Q: What does DFT-PBEsol give for L11 NiCu [R-3m]?
A: The N(E) within ~0.2 eV of EF is 0.871 states/eV per atom and the mean magnitude of the group velocity on the Fermi surface is 3.460 10⁵ m/s.

Q: What does MACE-MPA-0 (machine-learned potential) give for ZnSiSe3 [R3c] (lattice fixed to that of ZnSiS3)?
A: The bulk modulus B is 157 GPa.

Task: estimate the PBE+D3(BJ) result for Bi2S3 (bismuth sulfide) [R-3m].
Answer: bulk modulus B 38 GPa
Experiment gives Bi2S3 (Pnma) a bulk modulus of 36.6 GPa (pressure-volume equation of state).

Task: estimate the DFT-PBEsol result for MnRh6Co [P-6m2] (-3.6% [1-100] uniaxial strain).
Answer: N(E) within ~0.2 eV of EF 1.413 states/eV per atom, spin polarization near the Fermi level -19.15 % and max. atomic spin moment ms 2.858 μB

Q: What does LAK give for LaMn2Si2 [I4/mmm] (remark: doubtful: it includes the strain energy of another functional's geometry)?
A: The E_form is -0.32 eV/atom.

Q: What does LAK give for Ti2CN [P4/mmm] ((100) in-plane biaxial strain of +1%)?
A: The N(E) within ~0.2 eV of EF is 0.304 states/eV per atom and the mean magnitude of the group velocity on the Fermi surface is 6.322 10⁵ m/s.

Q: What does DFT-PBE give for a two-dimensional (2D) nanosheet of Sb4Se3Te3 (uniaxial strain of +2.25% parallel to the shortest primitive vector, no Poisson relaxation)?
A: The mean distance to the closest neighbouring atom is 2.919 Å, the vertical distance between the top and bottom atoms is 7.204 Å, the shortest Sb–neighbor distance in the first coordination shell is 2.803 Å and the maximum first-shell bond length around antimony is 3.167 Å.

Task: estimate the DFT-HSE06 result for PbRuSe4 [Cmmm].
Answer: net magnetization 0.00 μ_B/atom

Q: What does DFT-r2SCAN give for NaBeSb [P6_3/mmc] ((0001) in-plane biaxial strain of -1.6%)?
A: The strain energy is 6.503 meV atom⁻¹ and the half-trace of the in-plane stress tensor (compression negative) is -2.728 GPa.

Task: estimate the PET-MAD-S 1.6 (machine-learned potential) result for AuInS2 [P3m1].
Answer: bulk modulus B 47 GPa

Task: estimate the DFT-PBEsol result for B2CS [P3m1].
Answer: hole conductivity effective mass (directional harmonic mean) 0.540 m_0

Task: estimate the DFT-PBE result for Pb2HfSnO6 [P4/mmm] (under 2.5 GPa).
Answer: theoretical Eg^dir 2.488 eV